| Crystal | Symmetry | Case | lab value | Method | Result |
|---|---|---|---|---|---|
| PtRuNa4Sb4 | C2/m, no. 12 | +2.25% uniaxial strain along [010], other dimensions held | - | DFT (r2SCAN) | mean distance to the nearest neighbour 2.843 Å; shortest distance from Ru to its first shell of neighbours 2.646 Å |
| Al3In3P4As2 | Cm, no. 8 | on the lattice of In3Ga3P4As2 | - | DFT-PBE | mean distance to the nearest neighbour 2.447 Å; mean distance from the Al site to its 4 nearest neighbours 2.465 Å |
| NbTaV2O8 | Immm, no. 71 | +1.6% uniaxial strain along [001], other dimensions held | - | DFT-PBE | magnetic moment 0.3 μB/atom |
| GeSi5N8 | Pm | +3% uniaxial strain along [010] | - | DFT-PBE | electron effective mass 0.49 m_e |
| wurtzite indium monophosphide | - | - | InP (P63mc): band gap 1.42 eV (nanostructure, 300 K, photoluminescence) | hybrid DFT (HSE06) | calculated band gap 1.5 eV |
| rhombohedral barium metatitanate | R3m, no. 160 | -1.2% uniaxial strain along [1-100] | - | SevenNet-l3i5 (machine-learned potential) | energy relative to the unstrained cell 0.411 meV/atom; uniaxial stress, positive in tension -1.027 GPa |
| iridium | - | - | volume 14.15 Å³/atom (diffraction) | DFT (r2SCAN) | volume 14 Å³/atom |
| divanadium pentoxide | I4/mmm, no. 139 | at 5 GPa | V2O5 (Pmmn) at ambient pressure: volume 12.65 Å³/atom (diffraction) | SevenNet-l3i5 (machine-learned potential) | volume 16 Å³/atom |
| Mn3CdSe4 | P3m1, no. 156 | +0.8% biaxial strain in the (0001) plane | - | MACE-MPA-0 (machine-learned potential) | volume 28 Å³/atom |
| AlGaO3 | Cm, no. 8 | -3% biaxial strain in the (001) plane, other dimensions held | - | SevenNet-0+D3(BJ) (machine-learned potential) | energy relative to the unstrained cell 23.31 meV/atom; mean in-plane stress, positive in tension -12.94 GPa |
| Ti4HfC2N3 | R3m, no. 160 | +1% biaxial strain in the (0001) plane, other dimensions held | - | PET-OMat-S (machine-learned potential) | energy relative to the unstrained cell 3.893 meV/atom; mean in-plane stress, positive in tension 5.921 GPa |
| SnTiPb2O6 | I4mm, no. 107 | +2% uniaxial strain along [100] | - | DFT-PBEsol | volume 13 Å³/atom |